Calculated properties

Cu3Zn (Pm-3m) was studied in DFT-HSE06, where its density of states N(E) averaged over approximately EF ± 0.2 eV equals 0.217 states/eV per atom and its ⟨vF⟩ equals 14.38 10⁵ m/s.
Experimentally, undoped SrS (Fm-3m) has a band gap of 4.32 eV (an indirect gap, at an unstated temperature). Within PBEsol+D3, neutral interstitial Sr in rocksalt strontium sulphide (periodic cell with 32 atoms) is found to have a computed largest Eg near the Fermi energy of 2.519 eV and a computed energy gap between occupied and unoccupied states of 0.000 eV.
Pd₂CuAl₃ (P4/mmm, tetragonal) was studied in PET-MAD-S 1.6 (machine-learned potential), where its formation energy per atom equals -0.67 eV per atom.
Within DFT-r2SCAN, an Ir substitutional on Sr (6-fold site) in tristrontium silicate (P4/ncc, tetragonal) (site fraction 1/12) is found to have a substitution energy E_sub of 7.73 eV.
Within DFT (LDA), lithium orthoniobate (1 1 0) (Pmn2₁, orthorhombic) (8.5 Å thin film) is found to have a computed lowest direct bandgap of 5.367 eV.
Within rVV10, 2H-niobium diselenide is found to have a density of states N(E) averaged over approximately EF ± 0.4 eV of 0.756 states/eV per atom.
Within DFT (LDA), KLiO (Cmce, orthorhombic) is found to have a computed bandgap of 2.41 eV.
Within DFT-r2SCAN, Ce substituting for Zr in ZrTiSe4 (P2/m) (1 in 4) is found to have a density of states N(E) averaged over approximately EF ± 0.4 eV of 0.220 states/eV per atom.
B substituting for Ge in ZnGePAs (I212121) (1 in 8) was studied in DFT-HSE06 (remark: doubtful: it includes the strain energy of another functional's geometry), where its substitution energy E_sub equals 1.36 eV.
Within SCAN+rVV10, ordered Hg₀.₄Zn₀.₆Se (1 0 0) (Imm2, orthorhombic) (8.2 Å thin film) (remark: doubtful: it includes the strain energy of another functional's geometry) is found to have an E_surf of 0.38 J m⁻².
delafossite silver indium oxide (101̄0) (R3̄m, rhombohedral) (5.7 Å thin film) was studied in MACE-MPA-0 (machine-learned potential), where its E_surf equals 0.95 J m⁻².
Pd₉In₂Sb (P4/mmm, tetragonal) was studied in DFT-r2SCAN, where its density of states N(E) averaged over approximately EF ± 0.4 eV equals 0.568 states/eV per atom.
Within DFT (LDA), silver zinc phosphate (1 0 0) (I4̄, tetragonal) (12.8 Å thin film) is found to have an electron affinity of 5.38 eV.
A (110) film of BaCaZn (about 11 Å thick, with Eu for the outermost Ba) was studied in optPBE-vdW, where its work function Φ equals 3.05 eV.
Li6Nb2PO6 (P1) (far pair) was studied in r²SCAN+rVV10 (remark: doubtful: the reference from which the result counts may be unsound), where its binding energy Eb of the defect pair (negative for attraction) equals 0.041 eV.
The (101) surface of ZrCo2Ni4 (I4/mmm) (3.7 Å film) was studied in BEEF-vdW, where its computed bandgap equals 0.00 eV.
A sheet of TiSnSe₄ (P2/c, monoclinic) (1-layer) was studied in MGGAC, where its electron affinity equals 5.60 eV.
A Tl substitutional on Ga in MgIn₉Ga₂ (P4/mmm, tetragonal) (site fraction 1/4) was studied in DFT-r2SCAN, where its density of states N(E) averaged over approximately EF ± 0.4 eV equals 0.398 states/eV per atom.
A neutral H interstitial in Sn₅Si₂Ge₇ (R3m, rhombohedral) (42 atoms per supercell, pure elements as reference) was studied in r²SCAN+D3(BJ)-ATM (remark: doubtful: it includes the strain energy of another functional's geometry), where its defect formation energy equals 1.83 eV.
Within WC, LaNi₃Zn₂ (1 1 0) (Cmcm, orthorhombic) (6.1 Å thin film) is found to have a density of states N(E) averaged over approximately EF ± 0.2 eV of 0.688 states/eV per atom.
Y₂NiZnO₆ (R3̄, rhombohedral) was studied in DFT (LDA), where its computed bandgap equals 1.27 eV.
Within TASK, a P substitutional on As (next to 6 Zr) in HfZrSbAs (P3̄m1, trigonal) (site fraction 1/8) is found to have a density of states N(E) averaged over approximately EF ± 0.4 eV of 0.265 states/eV per atom.
Within PET-MAD-S 1.6 (machine-learned potential), Y₅AgS₄ (C2/m, monoclinic) is found to have an atomic volume of 22.2 Å³/atom.
CoPdSn₂ (101̄0) (P3̄m1, trigonal) (13.6 Å thin film) was studied in PET-OMat-S (machine-learned potential), where its E_surf equals 0.95 J m⁻².